{"compound": "face-centered cubic Pt", "method": "RPBE", "second-order elastic constant C44 [GPa]": 60.04, "VRH Poisson's ratio": 0.397, "longitudinal sound velocity vl (polycrystalline) [km s⁻¹]": 3.808, "speed of sound (shear waves, polycrystal) [km s⁻¹]": 1.577, "elastic Debye temperature θD [K]": 211.3, "measured": "C44 76.5 GPa (fcc), Poisson's ratio 0.38 (fcc), longitudinal speed of sound 4152 m/s (polycrystal), transverse speed of sound 1.67 km/s (298 K), Debye temperature 230 K (moderate-temperature value)"}
{"compound": "LaBiAl2O6 (lanthanum bismuth aluminum oxide)", "space_group": "P4/mmm", "method": "SevenNet-0 (machine-learned potential)", "second-order elastic constant C44 [GPa]": 121.5}
{"compound": "Sc-Cr compound ScCr2", "space_group": "P6_3/mmc", "method": "PET-OMat-S (machine-learned potential)", "second-order elastic constant C44 [GPa]": 17.72, "VRH Poisson's ratio": 0.393, "longitudinal sound velocity vl (polycrystalline) [km s⁻¹]": 5.547, "speed of sound (shear waves, polycrystal) [km s⁻¹]": 2.333, "elastic Debye temperature θD [K]": 319.6}
{"compound": "Hg4STe3", "space_group": "P-4m2", "method": "Stillinger-Weber (force field)", "second-order elastic constant C44 [GPa]": 19.42, "VRH Poisson's ratio": 0.350, "longitudinal sound velocity vl (polycrystalline) [km s⁻¹]": 2.914, "speed of sound (shear waves, polycrystal) [km s⁻¹]": 1.401, "elastic Debye temperature θD [K]": 148.8}
{"compound": "Cd2Cl3Br", "space_group": "P3m1", "method": "PET-MAD-S 1.6+D3(BJ) (machine-learned potential)", "second-order elastic constant C44 [GPa]": 6.71}
{"compound": "FeCuOS", "space_group": "P3m1", "method": "CHGNet 0.3.0 (machine-learned potential)", "remark": "not the ground state", "second-order elastic constant C44 [GPa]": 3.91, "VRH Poisson's ratio": 0.469, "longitudinal sound velocity vl (polycrystalline) [km s⁻¹]": 4.231, "speed of sound (shear waves, polycrystal) [km s⁻¹]": 1.017, "elastic Debye temperature θD [K]": 139.6}
{"compound": "BiSbSeTe2", "space_group": "R3m", "method": "PBE+D3(BJ)", "second-order elastic constant C44 [GPa]": 31.69}
{"compound": "CdNaO2 (cadmium sodium oxide)", "space_group": "P4/mmm", "method": "MACE-MPA-0 (machine-learned potential)", "second-order elastic constant C44 [GPa]": 20.94}
{"compound": "InGaSe2 (indium gallium selenide)", "space_group": "R3m", "method": "PET-MAD-S 1.6+D3(BJ) (machine-learned potential)", "second-order elastic constant C44 [GPa]": 10.28}
{"compound": "In4TeSe2S", "space_group": "P3m1", "method": "SevenNet-l3i5+D3(BJ) (machine-learned potential)", "second-order elastic constant C44 [GPa]": 6.54}
{"compound": "Zn-Li compound ZnLi", "space_group": "Pm-3m", "method": "WC", "second-order elastic constant C44 [GPa]": 49.40, "VRH Poisson's ratio": 0.307}
{"compound": "AuGa2", "space_group": "Fm-3m", "method": "r²SCAN", "second-order elastic constant C44 [GPa]": 26.72, "VRH Poisson's ratio": 0.399, "longitudinal sound velocity vl (polycrystalline) [km s⁻¹]": 3.390, "speed of sound (shear waves, polycrystal) [km s⁻¹]": 1.391, "elastic Debye temperature θD [K]": 175.7, "measured": "Debye temperature 192 K (CaF2 type, calorimetric, from 1.4-4.2 K heat capacity, low-temperature calorimetry)"}
{"compound": "InAuSb2", "space_group": "R3m", "method": "PET-OMat-S (machine-learned potential)", "second-order elastic constant C44 [GPa]": 3.56, "VRH Poisson's ratio": 0.426, "longitudinal sound velocity vl (polycrystalline) [km s⁻¹]": 2.736, "speed of sound (shear waves, polycrystal) [km s⁻¹]": 0.980, "elastic Debye temperature θD [K]": 103.4}
{"compound": "MgZn2Se3 (magnesium zinc selenide)", "space_group": "P3m1", "method": "MACE-MPA-0 (machine-learned potential)", "second-order elastic constant C44 [GPa]": 18.35, "VRH Poisson's ratio": 0.316, "longitudinal sound velocity vl (polycrystalline) [km s⁻¹]": 4.352, "speed of sound (shear waves, polycrystal) [km s⁻¹]": 2.259, "elastic Debye temperature θD [K]": 257.9}
{"compound": "Ge2SSe", "space_group": "R-3m", "method": "MACE-MPA-0 (machine-learned potential)", "second-order elastic constant C44 [GPa]": 52.41, "VRH Poisson's ratio": 0.286, "longitudinal sound velocity vl (polycrystalline) [km s⁻¹]": 4.680, "speed of sound (shear waves, polycrystal) [km s⁻¹]": 2.564, "elastic Debye temperature θD [K]": 306.3}
{"compound": "LiBiO3", "space_group": "R-3c", "method": "SevenNet-0 (machine-learned potential)", "second-order elastic constant C44 [GPa]": 59.05, "VRH Poisson's ratio": 0.278, "longitudinal sound velocity vl (polycrystalline) [km s⁻¹]": 4.915, "speed of sound (shear waves, polycrystal) [km s⁻¹]": 2.727, "elastic Debye temperature θD [K]": 387.8}
{"compound": "VTi4CN4", "space_group": "R3m", "method": "GFN1-xTB (tight binding)", "second-order elastic constant C44 [GPa]": 103.0}
{"compound": "Sc", "space_group": "Im-3m", "method": "AM05", "second-order elastic constant C44 [GPa]": 36.73, "VRH Poisson's ratio": 0.394, "measured": "Sc (P63/mmc): Poisson's ratio 0.268 (single crystal, Hill average of measured single-crystal constants)"}
{"compound": "CaAgGaSb2 (calcium silver gallium antimonide)", "space_group": "P3m1", "method": "SevenNet-0 (machine-learned potential)", "second-order elastic constant C44 [GPa]": 8.75}
{"compound": "GaInAsBi", "space_group": "R3m", "method": "PET-OMAD-S (machine-learned potential)", "second-order elastic constant C44 [GPa]": 17.42, "VRH Poisson's ratio": 0.306, "longitudinal sound velocity vl (polycrystalline) [km s⁻¹]": 3.336, "speed of sound (shear waves, polycrystal) [km s⁻¹]": 1.764, "elastic Debye temperature θD [K]": 189.2}
{"compound": "TiSiC2", "space_group": "R3m", "method": "PET-OMat-S (machine-learned potential)", "second-order elastic constant C44 [GPa]": 32.03, "VRH Poisson's ratio": 0.325, "longitudinal sound velocity vl (polycrystalline) [km s⁻¹]": 8.698, "speed of sound (shear waves, polycrystal) [km s⁻¹]": 4.431, "elastic Debye temperature θD [K]": 647.0}
{"compound": "Sc2YN3 (scandium yttrium nitride)", "space_group": "P-3m1", "method": "PET-OMat-S (machine-learned potential)", "second-order elastic constant C44 [GPa]": 133.2}
{"compound": "GeTiO2Te", "space_group": "I4mm", "method": "MACE-MPA-0 (machine-learned potential)", "remark": "doubtful: it relaxed to a cell whose proportions differ from the given one's by over 8%", "second-order elastic constant C44 [GPa]": 8.14}
{"compound": "GeSi13", "space_group": "R3", "method": "PET-OMAD-S (machine-learned potential)", "second-order elastic constant C44 [GPa]": 44.76, "VRH Poisson's ratio": 0.258, "Vickers hardness HV from an empirical formula [GPa]": 7.520, "longitudinal sound velocity vl (polycrystalline) [km s⁻¹]": 7.709, "speed of sound (shear waves, polycrystal) [km s⁻¹]": 4.402, "elastic Debye temperature θD [K]": 534.7}
{"compound": "Mn-Co-Ni compound MnCo4Ni3", "space_group": "P-4m2", "method": "PET-OMat-S (machine-learned potential)", "second-order elastic constant C44 [GPa]": 132.6, "VRH Poisson's ratio": 0.277, "longitudinal sound velocity vl (polycrystalline) [km s⁻¹]": 5.728, "speed of sound (shear waves, polycrystal) [km s⁻¹]": 3.179, "elastic Debye temperature θD [K]": 473.1}
{"compound": "Fe-Co-Pt compound FeCoPt", "space_group": "P3m1", "method": "EAM (force field)", "second-order elastic constant C44 [GPa]": 43.98, "VRH Poisson's ratio": 0.374, "longitudinal sound velocity vl (polycrystalline) [km s⁻¹]": 4.158, "speed of sound (shear waves, polycrystal) [km s⁻¹]": 1.862, "elastic Debye temperature θD [K]": 271.0}
{"compound": "Ce2Co2AlAs", "space_group": "P4mm", "method": "PET-OMat-S (machine-learned potential)", "second-order elastic constant C44 [GPa]": 4.86}
{"compound": "Au3InSn4", "space_group": "P-3m1", "method": "PET-MAD-S 1.6 (machine-learned potential)", "second-order elastic constant C44 [GPa]": 10.90}
{"compound": "Ti", "space_group": "Fm-3m", "method": "LDA", "second-order elastic constant C44 [GPa]": 59.11}
{"compound": "BaLaCu2O6 (barium lanthanum copper oxide)", "space_group": "P4/mmm", "method": "PBE", "second-order elastic constant C44 [GPa]": 72.60}
{"compound": "InGa4Sb5 (indium gallium antimonide)", "space_group": "I-4", "method": "MACE-MPA-0 (machine-learned potential)", "second-order elastic constant C44 [GPa]": 33.78, "VRH Poisson's ratio": 0.284, "Vickers hardness HV from an empirical formula [GPa]": 3.610, "longitudinal sound velocity vl (polycrystalline) [km s⁻¹]": 3.841, "speed of sound (shear waves, polycrystal) [km s⁻¹]": 2.109, "elastic Debye temperature θD [K]": 222.9}
{"compound": "SnSiO4", "space_group": "I41md", "method": "MACE-MPA-0+D3(BJ) (machine-learned potential)", "second-order elastic constant C44 [GPa]": 107.8, "VRH Poisson's ratio": 0.320, "longitudinal sound velocity vl (polycrystalline) [km s⁻¹]": 7.674, "speed of sound (shear waves, polycrystal) [km s⁻¹]": 3.952, "elastic Debye temperature θD [K]": 608.9}